Computed values

As measured, Ni0.75Pd0.25 (alloy, Fm-3m) at ambient pressure has a saturation moment per atom of 0.59 μB.
Q: What does DFT (r2SCAN) give for Ni3Pd (Fm-3m, no. 225) (at 4 GPa)?
A: The net magnetic moment μ is 0.6 μB/atom.

Q: What does BLYP give for Ruddlesden-Popper Sr2ZrO4 (-4.5% biaxial strain in the (001) plane)?
A: The atomic volume is 15 Å^3/atom.

Task: estimate the SevenNet-0 (machine-learned potential) result for Ge4S2SeTe (Pmmm, no. 47).
Answer: lowest Γ-point phonon frequency excluding acoustic modes (imaginary reported as negative) -174.0 cm-1

Q: What does PET-MAD-S 1.6 (machine-learned potential) give for Pt2CuPb (Fm-3m, no. 225)?
A: The formation enthalpy is 0.0 eV/atom.

Task: estimate the MACE-MPA-0 (machine-learned potential) result for RhCo3 (Pmm2, no. 25) (remark: without LO-TO splitting).
Answer: maximum zone-center phonon frequency (no LO-TO splitting) 252 cm-1

Task: estimate the DFT (r2SCAN) result for LuCoGa5 (P4/mmm, no. 123) (-3% uniaxial strain along [001]).
Answer: atomic volume 16 Å^3/atom

Q: What does DFT-PBE give for a sheet of W2S3Se (+4% biaxial strain in its plane)?
A: The me* is 0.28 m_0.

Q: What does DFT-PBEsol give for Cd5S3Se2 (R3m)?
A: The calculated minimum direct band gap is 0.574 eV.

Q: What does DFT-PBE give for Ba2PbTiO6 (Fm-3m, no. 225) (remark: without LO-TO splitting)?
A: The maximum zone-center phonon frequency (no LO-TO splitting) is 694 cm-1.

Q: What does DFT-PBE give for PbSiAs2 (R3m, no. 160)?
A: The D(E) averaged from about 0.2 eV below to about 0.2 eV above EF is 0.168 states/eV per atom and the ⟨vF⟩ is 3.593 10⁵ m/s.

Q: What does rVV10 give for Re2N (P63/mmc, no. 194)?
A: The D(E) averaged from about 0.2 eV below to about 0.2 eV above EF is 0.378 states/eV per atom.

Q: What does DFT-PBEsol give for AlNbO4 (P-4m2) (remark: doubtful)?
A: The hole effective mass mh* harmonically averaged over directions is 1.036 m_0.

Task: estimate the MACE-MPA-0 (machine-learned potential) result for In3PAsBi (Imm2, no. 44).
Answer: atomic volume 32 Å^3/atom

Task: estimate the DFT (LDA) result for WMo (Cmmm) (+1% uniaxial strain along [001]).
Answer: calculated band-gap energy 0.0 eV

Task: estimate the DFT-PBEsol result for C15 ScAl2 (Fd-3m, no. 227).
Answer: Hill-averaged shear modulus GH 73.59 GPa, modulus of elasticity (Hill average) 174.6 GPa, stiffness matrix element C11 199.3 GPa, stiffness matrix element C12 39.45 GPa, stiffness matrix element C44 69.64 GPa and Poisson's ratio from the Hill-averaged bulk and shear moduli 0.186

Task: estimate the GFN1-xTB (tight binding) result for B2NP (R3m, no. 160) (+1.5% biaxial strain in the (0001) plane, other dimensions held).
Answer: lowest Γ-point phonon frequency excluding acoustic modes (imaginary reported as negative) 281.9 cm-1

Task: estimate the DFT-PBE result for Mn6PtNi5 (P2/m, no. 10).
Answer: atomic volume 13 Å^3/atom

Q: What does DFT-PBE give for LiZn2O3 (C2/c) (-2.4% uniaxial strain along [010]) (remark: doubtful)?
A: The D(E) averaged from about 0.4 eV below to about 0.4 eV above EF is 0.542 states/eV per atom.

Task: estimate the DFT-PBE result for AlScInN3 (Imm2, no. 44).
Answer: calculated band-gap energy 1.9 eV

Task: estimate the HSE06@PBE result for Sn3GeSe8 (P2/m) (+1% uniaxial strain along [100]) (remark: doubtful: the step to a band edge, which was taken from another method's bands, may not hold here).
Answer: calculated band-gap energy 0.5 eV

Q: What does AM05 give for Nb2CN (P4/nmm, no. 129) (+4.5% uniaxial strain along [001])?
A: The D(E) averaged from about 0.2 eV below to about 0.2 eV above EF is 0.474 states/eV per atom.

Q: What does DFT-PBE give for Si3C (R3m, no. 160) (at 10 GPa)?
A: The atomic volume is 13 Å^3/atom.

Task: estimate the DFT (r2SCAN) result for CuGaSiO4 (Cc).
Answer: atomic volume 11 Å^3/atom

Task: estimate the PET-OMat-S+D3(BJ) (machine-learned potential) result for Li2TaNbO6 (R3, no. 146) (-1.2% uniaxial strain along [11-20]).
Answer: atomic volume 11 Å^3/atom

Task: estimate the DFT-PBEsol result for Sr3Nb2S7 (C2/m, no. 12).
Answer: unit-cell edge length a 6.739 Å, cell length b 6.736 Å, lattice constant c 12.60 Å, density 4.058 g/cm^3, avg. NN distance rNN 2.560 Å and conventional unit cell angle β 105.5 °

When LuAl3 (Pm-3m) is measured, a = 4.191 Å (powder, X-ray diffraction).
Q: What does DFT-PBE give for L12 LuAl3 (Pm-3m, no. 221)?
A: The density is 5.769 g/cm^3, the avg. NN distance rNN is 2.964 Å, the unit-cell edge length a is 4.192 Å and the Al-site bond length averaged over the 12 nearest neighbours is 2.964 Å.

Q: What does rigid-ion Morse (force field) give for TiSiO4 (P2, no. 3)?
A: The atomic volume is 16 Å^3/atom.

Task: estimate the SevenNet-0 (machine-learned potential) result for Pt2Si3 (P63/mmc, no. 194).
Answer: atomic volume 16 Å^3/atom

Q: What does DFT (r2SCAN) give for a sheet of TaSnS3Se (-1% biaxial strain in its plane)?
A: The E_vac − EF is 5.4 eV.

Task: estimate the HSE06@PBE result for Sr2AgInO4 (P4/mmm, no. 123) (on the lattice of Ba2AgInO4).
Answer: calculated minimum direct band gap 2.812 eV

Task: estimate the PET-OMAD-S (machine-learned potential) result for Li3BaGaTe4 (P-43m, no. 215).
Answer: lowest Γ-point phonon frequency excluding acoustic modes (imaginary reported as negative) 41.56 cm-1

Task: estimate the DFT-PBE result for a sheet of SnZnSe2 (on the lattice of SnZnS2) (remark: doubtful).
Answer: electron affinity χ 3.8 eV